Calculations on MnCdTe₂ (C2/m) with LDA (remark: doubtful: it includes the strain energy of another functional's geometry) yield an E_f of -0.1 eV per atom. Calculations on Fe3CoPt8 (P2/m) (on the lattice of Fe3CoNi8) with LDA (remark: doubtful) yield a total magnetic moment per atom of 0.2 Bohr magnetons per atom. With SevenNet-0 (machine-learned potential), we obtain for InAlS3 (R-3) a K0 of 72 GPa. With SevenNet-l3i5 (machine-learned potential), we obtain for Y₃CCl₅ (P6̄2m) a lowest optical phonon frequency at Γ (imaginary shown as negative) of -122.7 cm^-1. With HSE06@PBE, we obtain for GaAl4Sb5 (Imm2) a calculated direct gap Eg,dir of 1.736 eV. When Al0.8Ga0.2Sb (alloy, F-43m) is measured, the band gap is 1.49 eV (300 K, cast ingot, p-type 8.6e17 to 2.8e18 cm-3, optical). With PBEsol, we obtain for PbTiSr₂O₆ (P4/mmm) (at 2.5 GPa) a calculated direct gap Eg,dir of 1.953 eV. With PBE, we obtain for NbVCN (P3m1) (-1.5% biaxial strain in the (11-20) plane) an atomic volume of 10 Å³ per atom. With MEAM (force field), we obtain for PdCo (R3̄m) (+2% uniaxial strain along [0001], other dimensions held) an energy difference ΔE with respect to the unstrained lattice of 8.512 meV/atom and a uniaxial stress (+ tensile, − compressive) of 10.03 GPa. Calculations on Pb₂ZrBa₃O₉ (P4/mmm) with WC (remark: doubtful) yield a near-Fermi-level density of states (DOS, window half-width ≈ 0.4 eV) of 0.059 states/eV per atom. Calculations on γ-Zn₈Au₅ (I4̄3m) with RPBE (remark: doubtful) yield a near-Fermi-level density of states (DOS, window half-width ≈ 0.4 eV) of 0.197 states/eV per atom. Calculations on Y₂La₄O₉ (R3) (-1% biaxial strain in the (0001) plane) with PBEsol yield a hole effective mass (harmonic mean over directions) of 2.272 mₑ, an energy difference ΔE with respect to the unstrained lattice of 2.427 meV/atom and a mean in-plane stress σ∥ (positive = tensile) of -2.622 GPa. Calculations on ZB GaAs (-4.5% uniaxial strain along [111]) with GFN1-xTB (tight binding) yield an atomic volume of 24 Å³ per atom. As measured, unstrained GaAs (F-43m) has a volume of 22.59 Å³/atom (diffraction). With PBEsol, we obtain for NbVBa₂O₆ (P4/mmm) (+1.5% uniaxial strain along [001], other dimensions held) a total magnetic moment per atom of 0.2 Bohr magnetons per atom. Calculations on TaWSe2Te2 (P3m1) (+2% biaxial strain in the (0001) plane) with rev-vdW-DF2 yield an atomic volume of 25 Å³ per atom. Calculations on Al₄Ga₂PAs₅ (P3m1) with PBEsol yield an elastic constant C13 of 35.21 GPa, an elastic constant C33 of 154.2 GPa, an elastic constant C44 of 32.85 GPa, a Poisson's ratio (Hill) of 0.267, a calculated Vickers hardness (empirical relation) of 6.133 GPa and an isotropic aggregate VP of 5.632 km s⁻¹. With PBE+D3(BJ), we obtain for CaLiHGeO₄ (P2₁) (on the lattice of LiCaHSiO4) a hole effective mass (harmonic mean over directions) of 1.718 mₑ.